| Compound | Space group | Case | experiment | Theory | Remark | Result |
|---|---|---|---|---|---|---|
| Ga2Ca3Ge4 | C2/m | - | - | LDA | doubtful: it includes the strain energy of another functional's geometry | heat of formation -0.52 eV per atom |
| Al2Fe3Si3 | P-1 | - | band gap 0.18 eV (polycrystal, Arrhenius plot of resistivity) | HSE | - | calculated largest gap near EF 0.995 eV; calculated gap between the highest occupied and lowest unoccupied levels 0.995 eV |
| Al3Sc2Si2 | C2/m | - | - | r²SCAN | - | ΘD (elastic) 632.9 K |
| HfZnN2 | I-42d | sulfur on the nitrogen site (SN), 1-in-16 replacement | - | LDA | doubtful: it includes the strain energy of another functional's geometry | ΔE_sub 1.53 eV |
| W2Nb4C5 | C2 | - | - | HSE | - | heat of formation -0.47 eV per atom |
| ZnZr2Si(0 1 0) slab | Amm2 | 3.8 Å thick film | - | vdW-DF3-opt2 | - | E_vac − EF 3.99 eV |
| Fe2MoV(1 1 0) slab | P4/mmm | 7.7 Å thick film | - | SCAN+rVV10 | - | E_vac − EF 4.81 eV |
| AlNi4Y2Si3 | P-4m2 | neutral antisite aluminum on the yttrium sublattice (AlY), 30-atom supercell, referenced to the pure elements | - | r2SCAN+SOC | doubtful: it includes the strain energy of another functional's geometry | formation energy 3.41 eV |